DFT results

crystal; symmetry; method; volume per atom [Å^3/atom]; experiment
MnSn2F6 (manganese tin fluoride); P2_1/c; r²SCAN+U; 18.6; -
K3Na3Lu8O15 (potassium sodium lutetium oxide); P3m1; r²SCANh; 14.1; -
LiOH·H2O; C2/m; r²SCAN+D4; 7.4; volume = 7.59 Å³/atom (diffraction)
potassium bismuth disulfide (KBiS2); R-3m; r2SCAN; 27.3; volume = 27.18 Å³/atom (293 K, diffraction)
Cu2ZrCl6 (copper zirconium chloride); P-3; HSE06+D3; 22.4; -
TlYSe2 (thallium yttrium selenide); R-3m; r2SCAN; 29.3; -
TaCo3Si2 (tantalum cobalt silicide); P6/mmm; PBE; 12.3; -
NaNi2O4 (sodium nickel oxide); P2/m; r²SCAN+U; 10.0; -
tellurium (Te); I4/mmm; PBE; 39.5; Te (P3221): volume = 33.77 Å³/atom (diffraction)
Cs2CoO3 (cesium cobalt oxide); C2/m; r²SCAN+U; 24.0; -
Cr2CdSe3S; Imm2; r2SCAN; 21.7; -
EuNi5InAs2 (europium nickel indium arsenide); P4/mmm; PBE; 15.5; -